According to TASK, AgNbO3 in Pbcm (on the r2SCAN structure) has a calculated band gap of 2.42 eV. In experiments on it, the band gap is 2.8 eV (polycrystal, UV-vis absorption).

At the PBE0 level, Na2Ti2As2O in I4/mmm shows a calculated band gap of 0.96 eV.

At the HSE06 hybrid DFT level, Tl4Nb2S11 in P-1 (structure relaxed with r2SCAN+rVV10) shows a calculated band gap of 1.83 eV.

According to B3LYP, CdP4 in P21/c has a calculated band gap of 1.78 eV. Experiment gives it a band gap of 0.91 eV.

According to HSE06 hybrid DFT, orthorhombic palladium disulfide (structure relaxed with r2SCAN+rVV10) has a calculated band gap of 0.86 eV. In the lab, it shows a band gap of 0.7 eV.

At the HSE06 hybrid DFT level, Ba2CoWO6 in Fm-3m shows a calculated band gap of 3.02 eV. Experiment gives Ba2CoWO6 (Fm-3m) an optical gap of 2.32 eV (powder, surface photovoltage at room temperature).

At the HSE06, corrected for spin-orbit coupling level, chalcostibite CuSbS2 in Pnma shows a calculated band gap of 1.63 eV. Experiment gives it an optical gap of 1.5 eV (surface oxidised to antimony oxide, optical measurements).

According to r2SCANh, hexagonal InGaO3 in P63/mmc (on the r2SCAN structure) has a calculated band gap of 3.07 eV. Experiment gives InGaO3 (β-Ga2O3 type, C2/m) a band gap of 3.3 eV (approximate).

At the HSE06 hybrid DFT level, CdO in Fm-3m shows a calculated band gap of 0.88 eV. Measurements on it find a band gap of 0.84 eV (rocksalt, 300 K, indirect).

According to G0W0 from r2SCAN, Na3WO4Cl in P4/nmm (at the r2SCAN geometry) has a calculated band gap of 7.69 eV.

According to rev-vdW-DF2, Cs2Hg6S7 in P42nm has a calculated band gap of 0.62 eV. In experiments on it, the band gap is 1.63 eV (tetragonal).

At the HSE06 hybrid DFT level, monoclinic HfO2 in P21/c shows a calculated band gap of 5.68 eV. Measurements on HfO2 (P21/c) find a band gap of 5.7 eV (monoclinic).

At the r2SCAN+rVV10 level, Zn2MoO4(SeO3) in P21 shows a calculated band gap of 4.08 eV.

According to evGW0, TlSe-type thallium indium diselenide (structure relaxed with r2SCAN+rVV10) has a calculated band gap of 1.63 eV. When it is measured, the band gap is 1.2 eV (indirect).

At the r2SCANh level, Cs3Nb2AsSe11 in Cc shows a calculated band gap of 2.01 eV.

At the r2SCANh level, Cs2AgF4 in Cmce (on the r2SCAN structure) shows a calculated band gap of 1.89 eV. In the lab, Cs2AgF4 (phase not stated) shows an optical gap of 2.2 eV (charge-transfer absorption, optical absorption).

According to LAK, K3Ta2AsS11 in Cc (on the r2SCAN structure) has a calculated band gap of 2.32 eV. In the lab, it shows an optical gap of 2.21 eV (powder, electronic absorption spectroscopy).

At the BLYP level, Pb2MnO4 in P-421c shows a calculated band gap of 1.46 eV.

According to r2SCANh, neodymium aluminate perovskite in R-3c (remark: 4f levels left out) has a calculated band gap of 5.61 eV.

At the an optimally tuned hybrid with spin-orbit coupling level, potassium triniobate (KNb3O8) in Cmcm (at the r2SCAN geometry) shows a calculated band gap of 4.94 eV. Experiment gives KNb3O8 (Cmcm) a band gap of 3.7 eV (powder).

At the G0W0 from HSE06 level, magnesium oxide (MgO) (at the r2SCAN geometry) shows a calculated band gap of 8.48 eV. Experiment gives it a band gap of 7.8 eV.

At the HISS level, chalcopyrite-type zinc germanium phosphide (at the r2SCAN geometry) shows a calculated band gap of 2.18 eV. When ZnGeP2 (I-42d) is measured, the band gap is 2.2 eV.

According to r2SCAN0, Ag3PO4 in P-43n has a calculated band gap of 2.83 eV.

According to LC-ωPBE, perovskite terbium scandate (at the r2SCAN geometry) (remark: 4f levels left out) has a calculated band gap of 11.94 eV. Experimentally, TbScO3 (Pnma) has a band gap of 5.61 eV (film, ellipsometry).